Compound & Space group & Case & Functional & Remark & Cell volume per atom [Å³ per atom] & experimental value \\
\hline
Cr1 In1 O2 & C2/m & biaxially strained by +1.5% in the (010) plane & PBEsol & - & 13 & - \\
C2 Ge5 Sn1 & Pmm2 & - & PBEsol & - & 18 & - \\
Ca1 Ga2 P4 Sr2 & P1 & +1.5% axial strain in the [100] direction & PET-MAD-S 1.6 (machine-learned potential) & - & 24 & - \\
Se8 Sn1 Tl4 & R3m & -1.5% axial strain in the [0001] direction & r²SCAN & - & 29 & - \\
Fe5Sn2Si & Cmmm & -1.5% uniaxial strain along [010] & PBEsol & not the ground state & 12 & - \\
RhPdO$_2$ delafossite & - & -0.8% axial strain in the [0001] direction & MACE-MPA-0 (machine-learned potential) & - & 13 & - \\
HfTiC & R3m & - & PBEsol & - & 15 & - \\
Bi1 Mn2 Na3 O6 & C2 & biaxially strained by +1.5% in the (001) plane & r²SCAN & - & 12 & - \\
Ag1 K5 O2 Pd1 & P4/mmm & +2% axial strain in the [001] direction & GAM & - & 32 & - \\
Br1 Cl2 Rb1 & R$\bar{3}$m & biaxially strained by -2% in the (0001) plane & r²SCAN & - & 30 & - \\
carbon & C2/m & +1% axial strain in the [100] direction & r²SCAN & - & 6 & unstrained C (Fd-3m): volume 5.67 Å³/atom (diffraction) \\
Pd6SbTe2 & I4mm & +1% biaxial strain in the (001) plane & PBEsol & - & 19 & - \\